DFT results

Within DFT (LDA), AsIn5N4 (R3m, no. 160) is found to have a volume of 17 Å³ per atom.

rhombohedral perovskite KNbO3 was studied in GW (G0W0@LDA), where its calculated band gap equals 3.6 eV.

Within DFT-r2SCAN, BiF7Na2Ni (Ima2, no. 46) is found to have a magnetic moment of 0.0 μB per atom.

NaCl-type BaSe was studied in DFT-PBEsol, where its volume equals 35 Å³ per atom. In the lab, it shows a volume of 35.94 Å³/atom (diffraction).

Within DFT-PBEsol, AgS2Sb (R3m, no. 160) is found to have a formation energy of -0.1 eV per atom. In experiments on AgS2Sb (phase not stated), the formation enthalpy is -103 kJ/mol, or -0.267 eV/atom (298 K, EMF).

Within DFT (LDA), TaAl (P-6m2) is found to have a density of states within about 0.2 eV of the Fermi level of 0.496 states/eV per atom, a mean Fermi velocity of 5.911 10⁵ m/s and an energy relative to the CuPt type structure of -112.0 meV/atom.

Within DFT-PBE, Pb2SnNb3O9 (P-3m1) (+1.6% biaxial strain in the (0001) plane) is found to have a density of states within about 0.4 eV of the Fermi level of 0.366 states/eV per atom, an energy relative to the unstrained cell of 1.850 meV/atom and a mean in-plane stress, positive in tension of 1.902 GPa.

Within DFT-PBEsol, In2Ga4NSb5 (P3m1) is found to have a volume of 28 Å³ per atom.

AlBPSb (P3m1, no. 156) was studied in optB86b-vdW, where its electron effective mass equals 0.27 electron masses.

Sc2Ru3Cu3C2 (P-4m2) was studied in DFT-r2SCAN, where its volume equals 13 Å³ per atom.

Within DFT-PBEsol, BiKO6Ti2 (P4/mmm, no. 123) is found to have a calculated smallest direct gap of 2.254 eV. Experiment gives K0.5Bi0.5TiO3 (alloy, P4mm) an optical gap of 3.01 eV (ceramic, direct-gap Tauc plot, UV-visible Tauc plot).

NaBiZrTiO6 (Cm) was studied in DFT-PBEsol (remark: doubtful), where its hole mass (harmonic mean over directions) equals 1.726 m_e.